First-principles data

AlBNP in P3m1, +1% [11-20] uniaxial strain | PET-OMat-S (machine-learned potential) | ΔE vs. the undeformed cell 1.013 meV/atom | σ_uniaxial (tensile > 0) 2.910 GPa
W-Ta-Cu-Al compound WTaCuAl5 in P4/mmm | GGA-PBEsol | ρ(300 K) 67.3 micro-ohm cm
rock-salt ScAs, at a pressure of 5 GPa | GGA-PBEsol | calculated band gap 0.00 eV; vs expt.: ScAs (Fm-3m) at ambient pressure: band gap 0 eV (metallic, no gap)
Hf2TiC2N in P3m1 | GGA-PBE | heat of formation -1.24 eV atom⁻¹
strontium silver silicide (SrAg2Si2) in I4/mmm | DFT-LDA | density of states within about 0.2 eV of the Fermi energy 0.286 states/eV per atom
PtRu3 in Pmmm, on the lattice of PtCu3 | GGA-PBEsol | ρ(300 K) 6.3 micro-ohm cm
Cu2Ge in P4/nmm | GGA-PBEsol | volume per atom 13.4 Å³/atom
ZrW2 in Fd-3m, +1% biaxial strain in the (110) plane | GGA-PBEsol | density of states within about 0.2 eV of the Fermi energy 0.463 states/eV per atom | orientationally averaged unscreened plasma frequency 4.645 eV | directionally averaged resistivity–mean free path product 14.40 10⁻¹⁶ Ω m² | ΔE vs. the undeformed cell 4.019 meV/atom | average in-plane stress (tensile positive) 3.506 GPa
stishovite (SiO2) | GGA-PBEsol | unit-cell edge length a 4.197 angstrom | cell parameter along the c axis 2.679 angstrom | density ρ 4.228 g/cm³ | average nearest-neighbor distance 1.766 angstrom | mean Si–neighbor distance (6 nearest neighbors) 1.783 angstrom; vs expt.: a = 4.179, c = 2.665 Å (stishovite, 298 K, X-ray diffraction), density 4.3 g/cm³ (stishovite)
rock-salt RbBr in Fm-3m | GGA-PBE | G_Hill 6.35 GPa | Hill-averaged Young's modulus 16.18 GPa | C11 27.27 GPa | C12 4.31 GPa | C44 4.17 GPa | maximum phonon frequency at Γ (simulation cell) 81.98 cm⁻¹; vs expt.: shear modulus 6.35 GPa (rock salt, single crystal, 300 K, Hill average of measured single-crystal constants, ultrasonic pulse), Young's modulus 16.71 GPa (NaCl structure, polycrystal, 298 K, Voigt-Reuss-Hill average of single-crystal constants, from single-crystal elastic constants), C11 31.6 GPa (295 K), C12 4.95 GPa (NaCl structure, single crystal, 298 K, adiabatic, ultrasonic), C44 3.8 GPa (NaCl type, single crystal, 298 K)
ceria (CeO2) in Fm-3m, ε = +2% along [111], all other strain components zero | GGA-PBEsol | ΔE vs. the undeformed cell 3.703 meV/atom | σ_uniaxial (tensile > 0) 4.992 GPa
Nb-Co-Al compound NbCo2Al in P4/mmm, in the unit cell of NbRu2Al | SCAN | magnetic moment 0.60 μB/atom; vs expt.: unstrained NbCo2Al (Fm-3m): saturation moment per atom 0.3375 μB
Sc-Ti-Ru compound ScTi3Ru4 in Im-3m | GGA-PBEsol | heat of formation -0.69 eV atom⁻¹
cubic BP, biaxially strained by +1.5% in the (110) plane | GW (G0W0 from PBE) | calculated direct band gap 4.009 eV; vs expt.: BP (F-43m): smallest direct gap 4.25 eV (film, photo- and electroreflectance)
A15 V3Au in Pm-3n | GGA-PBEsol | bulk modulus 212 GPa
indium aluminum nitride (InAl2N3) in I-4m2 | GGA-PBEsol | conduction-band effective mass 0.21 m_0